{"compound": "PaO2F", "space_group": "P-3m1", "method": "r2SCAN+rVV10", "calculated VBM–CBM gap [eV]": 3.6}
{"compound": "Ru2HfGe", "space_group": "Fm-3m", "method": "HSE06", "calculated VBM–CBM gap [eV]": 0.5}
{"compound": "Mn2Ni3Ge3", "space_group": "P63/mcm", "method": "GGA-PBEsol", "calculated VBM–CBM gap [eV]": 0.0}
{"compound": "KCo2SeS", "space_group": "I4mm", "method": "r²SCAN", "calculated VBM–CBM gap [eV]": 0.0}
{"compound": "K3ZnPH2", "space_group": "Cm", "method": "DD-r2SCANH with spin-orbit coupling", "calculated VBM–CBM gap [eV]": 2.6}
{"compound": "Na2ZnO2", "space_group": "P21/c", "method": "r²SCAN", "calculated VBM–CBM gap [eV]": 2.0}
{"compound": "CoFeO(AsO4)", "space_group": "C2/c", "method": "r2SCAN+U", "calculated VBM–CBM gap [eV]": 2.0}
{"compound": "RbNi2Te2", "space_group": "I4/mmm", "method": "r2SCAN+rVV10", "calculated VBM–CBM gap [eV]": 0.0}
{"compound": "Hg3Au2S4", "space_group": "I-42m", "method": "HSE06", "calculated VBM–CBM gap [eV]": 1.0}
{"compound": "FeZrCl6", "space_group": "P-31c", "method": "r2SCAN+U", "calculated VBM–CBM gap [eV]": 2.8}
{"compound": "RbCoO2", "space_group": "I-42d", "method": "r2SCAN+rVV10", "calculated VBM–CBM gap [eV]": 0.2}
{"compound": "Co8VS8", "space_group": "Fm-3m", "method": "GGA-PBEsol", "calculated VBM–CBM gap [eV]": 0.0}
{"compound": "Ca3GdMg4", "space_group": "Im-3m", "method": "GGA-PBE", "calculated VBM–CBM gap [eV]": 0.0}
{"compound": "Cs2PtAs2", "space_group": "Cmcm", "method": "HSE06", "calculated VBM–CBM gap [eV]": 0.0}
{"compound": "Bi2ThSe5", "space_group": "P-3m1", "method": "r2SCAN+rVV10", "calculated VBM–CBM gap [eV]": 0.9}
{"compound": "Cs4Au2O", "space_group": "I4/mmm", "method": "HSE06", "calculated VBM–CBM gap [eV]": 1.3}
{"compound": "Lu6Mn2Fe", "space_group": "P-62m", "method": "r²SCAN", "calculated VBM–CBM gap [eV]": 0.0}
{"compound": "defect chalcopyrite ZnAl2Se4", "method": "HSEsol", "calculated VBM–CBM gap [eV]": 3.3, "expt.": "band gap = 3.68 eV (single crystal, 10 K, direct, from A exciton series limit, E||c, excitonic reflection spectra)"}
{"compound": "Rb5Sc3Sb2Se10", "space_group": "C2/m", "method": "HSE06", "calculated VBM–CBM gap [eV]": 2.0}
{"compound": "K3Ag3Sb2", "space_group": "R-3m", "method": "HSE06", "calculated VBM–CBM gap [eV]": 1.7}
{"compound": "TlIr2Te2Cl3", "space_group": "Cmcm", "method": "HSE06", "calculated VBM–CBM gap [eV]": 1.8}
{"compound": "ScOsIr2", "space_group": "P4/mmm", "method": "r²SCAN", "calculated VBM–CBM gap [eV]": 0.0}
{"compound": "cotunnite-type BaF2", "method": "DD-r2SCANH with spin-orbit coupling", "calculated VBM–CBM gap [eV]": 11.9, "expt.": "BaF2 (Fm-3m): band gap = 10.5 eV"}
{"compound": "Tl2HgSb2Te5", "space_group": "Cm", "method": "HSE06", "calculated VBM–CBM gap [eV]": 0.6}